DFT results

Formula  Symmetry  Case  Method  Result  observed
wurtzite AsIn  P6_3mc  uniaxial strain ∥ [0001]: +1.6%  HSE06  calculated direct band gap 0.328 eV  AsIn (wurtzite, P63mc): band gap = 0.48 eV (nanostructure, 10 K, polarized photocurrent spectroscopy)
hexagonal AlMo2  P6_3/mmc  -  r2SCAN  ρ × λ parallel to the c axis 10.13 10⁻¹⁶ Ω m²  -